Simulation summary

B3LYP predicts that orthorhombic PbAlO₄B [Pnma] has a volume per atom of 12.1 Å³/atom. In experiments on it, the volume is 11.33 Å³/atom (diffraction). RPBE gives monoclinic OsO₄ [C2/c] a volume per atom of 26.6 Å³/atom. In experiments on OsO4 (C2), the volume is 16.43 Å³/atom (diffraction). HSEsol gives rock-salt YbP a volume per atom of 21.6 Å³/atom. When it is measured, the volume is 21.39 Å³/atom (diffraction). r²SCAN0 gives otavite (CdCO₃) [R-3c] a volume per atom of 11.3 Å³/atom. Experiment gives CdCO3 (R-3c) a volume of 11.39 Å³/atom (diffraction).